First-principles data

compound & space group & system & measured & functional & remark & highest-frequency Γ mode without LO–TO splitting [1/cm] \\
\hline
C$_{7}$H$_{3}$F$_{2}$N & P2$_{1}$/m & - & - & rVV10 & without LO-TO splitting & 3159 \\
HgZnSeTe & P3m1 & - & - & Stillinger-Weber (force field) & without LO-TO splitting & 302 \\
Al$_{4}$BP$_{5}$ & I-4m2 & - & - & GGA-PBEsol & without LO-TO splitting & 620 \\
In$_{2}$Sc$_{6}$ON & P4/mmm & - & - & GGA-PBEsol & without LO-TO splitting & 503 \\
K$_{3}$SiH$_{7}$ & P4/mbm & - & - & SevenNet-l3i5 (machine-learned potential) & without LO-TO splitting & 1702 \\
Na$_{2}$H$_{4}$ScO$_{4}$Cl & P4/nmm & at the lattice parameters of Na$_{2}$H$_{4}$AlO$_{4}$Cl & - & GGA-PBEsol & without LO-TO splitting & 3524 \\
ordered Ba$_{0.5}$Sr$_{0.5}$Ca$_2$PAs & No. 107 & - & - & PET-OMAD-S+D3(BJ) (machine-learned potential) & without LO-TO splitting & 348 \\
IrPdCoFe$_{3}$ & P3m1 & - & - & PET-OMat-S (machine-learned potential) & without LO-TO splitting & 241 \\
ZnAuCuPd$_{2}$ & Cmcm & - & - & GGA-PBEsol & without LO-TO splitting & 233 \\
CrMoZrN$_{3}$ & Imm2 & - & - & PET-OMat-S (machine-learned potential) & without LO-TO splitting & 835 \\
Be$_{3}$Mg$_{2}$SSe$_{4}$ & R3m & - & - & PET-OMat-S (machine-learned potential) & without LO-TO splitting & 593 \\
ZrTaHf$_{2}$S$_{8}$ & P3m1 & - & - & rVV10 & without LO-TO splitting & 345 \\
Au$_{2}$Cs$_{4}$SbP & Amm2 & - & - & GGA-PBEsol & without LO-TO splitting & 307 \\
C$_{7}$H$_{10}$NO$_{5}$P & P-1 & at a pressure of 2 GPa & - & rVV10 & without LO-TO splitting & 3172 \\
GaIn$_{6}$Sr$_{2}$ & P-3m1 & - & - & GGA-PBEsol & without LO-TO splitting & 168 \\
AgCuSbO$_{3}$ & Pc & - & - & SevenNet-0+D3(BJ) (machine-learned potential) & without LO-TO splitting & 604 \\
VFeGa & I4mm & - & - & GGA-PBEsol & without LO-TO splitting & 362 \\
C$_{18}$H$_{4}$Br$_{4}$N$_{4}$S$_{4}$ & P-1 & - & - & rVV10 & without LO-TO splitting & 3102 \\
InBAsSb & P4/mmm & - & - & LDA & without LO-TO splitting & 230 \\
Al$_{5}$Ni$_{6}$Si & Cmmm & - & - & GGA-PBEsol & without LO-TO splitting & 374 \\
Al$_{2}$AgCuS$_{3}$Te & Cm & - & - & MACE-MPA-0+D3(BJ) (machine-learned potential) & without LO-TO splitting & 410 \\
CoBa$_{2}$SeO$_{6}$ & Fm-3m & - & - & PET-OMat-S (machine-learned potential) & without LO-TO splitting & 601 \\
Co5PbGe & P4/mmm & - & - & HSEsol & doubtful; without LO-TO splitting & 288 \\
ordered Sr$_{0.75}$Ca$_{0.25}$S & P4/mmm & - & - & r²SCAN & without LO-TO splitting & 283 \\
xenon difluoride & I4/mmm & - & - & MACE-MPA-0+D3(BJ) (machine-learned potential) & without LO-TO splitting & 450 \\
CoRu$_{3}$WTi$_{3}$ & P4mm & - & - & GGA-PBEsol & without LO-TO splitting & 346 \\
C$_{5}$Cl$_{2}$BrI$_{2}$N & P2$_{1}$/c & - & - & r²SCAN+D3(BJ) & without LO-TO splitting & 1505 \\
PdFe5B2 & Immm & - & - & MACE-MPA-0 (machine-learned potential) & without LO-TO splitting & 485 \\
CO2-III & Cmce & +1.5% biaxial strain in the (010) plane & CO2 (alpha-CO2 (cubic), Pa-3): highest zone-centre phonon = 2344 cm⁻¹ (film, 65 K, infrared transmission spectroscopy) & PET-MAD-S 1.6+D3(BJ) (machine-learned potential) & without LO-TO splitting & 2304 \\
Fe$_{2}$Hf & Fd-3m & at the lattice parameters of HfMo$_{2}$ & - & PET-OMat-S (machine-learned potential) & without LO-TO splitting & 114 \\
Al$_{5}$GaAs$_{6}$ & Pmm2 & (001) plane strained biaxially by +2.4% & - & GGA-PBEsol & without LO-TO splitting & 362 \\
C$_{30}$H$_{10}$F$_{6}$N$_{2}$O$_{4}$S$_{2}$ & P2$_{1}$/c & at a pressure of 2 GPa & - & HSE06+D3(BJ) & without LO-TO splitting & 3287 \\